DFT results

compound & symmetry & case & functional & volume [Å3/atom] & observed \\
\hline
B2 WMo & - & -4.5% strain applied along the [111] axis & LDA & 15 & - \\
ZnSnS2 & P4mm & - & LDA & 21 & - \\
rhombohedral Ti$_2$CSi & R$\bar{3}$m, #166 & under 2 GPa & MACE-MPA-0 (machine-learned potential) & 13 & - \\
tetragonal WNi & P4/mmm, #123 & - & r2SCAN+rVV10 & 13 & - \\
orthorhombic PbTiO$_4$ & Cmmm, #65 & (001) in-plane biaxial strain of -1.2% & LDA & 12 & - \\
Th2BiN2 & I4/mmm & at 1 GPa & optB86b-vdW & 23 & Th2BiN2 (I4/mmm) at ambient pressure: volume 22.62 Å³/atom (diffraction) \\
bridgmanite (MgSiO$_3$) & Pnma, #62 & - & MACE-MPA-0+D3(BJ) (machine-learned potential) & 8 & volume 8.12 Å³/atom (diffraction) \\
zinc blende SiGe & - & - & r2SCAN & 21 & - \\
beta-Si$_3$N$_4$ & - & - & GFN1-xTB (tight binding) & 11 & volume 10.39 Å³/atom (150 K, diffraction) \\
rhombohedral Cu$_2$Ti$_3$TeP$_6$O$_{24}$ & R3, #146 & (0001) in-plane biaxial strain of +3% & PET-MAD-S 1.6+D3(BJ) (machine-learned potential) & 13 & - \\
tetragonal AlGa$_2$N$_2$As & I$\bar{4}$m2, #119 & - & PBE+D3(BJ) & 14 & - \\
In4Te2SeS & P3m1 & +1.5% biaxial strain in the (0001) plane & LDA & 31 & - \\
rutile-type TaO$_2$ & - & under 6 GPa & PBEsol & 11 & TaO2 (I41/a) at ambient pressure: volume 11.31 Å³/atom (diffraction) \\
tetragonal Ga$_2$AsBi & P$\bar{4}$m2, #115 & (110) in-plane biaxial strain of -1.5% & r2SCAN & 27 & - \\
marcasite-type RuP2 & Pnnm & - & RPBE & 15 & volume 14.42 Å³/atom (diffraction) \\
cubic antiperovskite Na$_3$OCl & - & - & PBE & 19 & volume 18.18 Å³/atom (diffraction) \\
full-Heusler NbFe$_2$Al & Fm$\bar{3}$m, #225 & - & PBE & 13 & - \\
rhombohedral InGa$_3$As$_2$Sb$_2$ & R3m, #160 & - & LDA & 26 & - \\
tetragonal Cs$_2$LiYCl$_6$ & P4/mmm, #123 & ordered P4/mmm structure with 67% unlike-atom pairs & r2SCAN & 29 & Cs2LiYCl6 (Fm-3m): volume 28.82 Å³/atom (diffraction) \\
trigonal In$_2$GaAlN$_4$ & P3m1, #156 & ordered P3m1 structure with 10% unlike-atom pairs & PBEsol & 13 & - \\
orthorhombic Ba$_4$CaZr$_5$O$_{15}$ & Cmmm, #65 & +2% strain applied along the [001] axis & PET-OMat-S (machine-learned potential) & 15 & - \\
monoclinic In$_2$GaAs$_3$ & Cc, #9 & - & PET-MAD-S 1.6 (machine-learned potential) & 26 & - \\
trigonal ReTiS$_2$Se$_2$ & P3m1, #156 & under 1.5 GPa & LDA & 18 & - \\
trigonal SiGe$_{11}$ & P3m1, #156 & - & PBEsol & 24 & - \\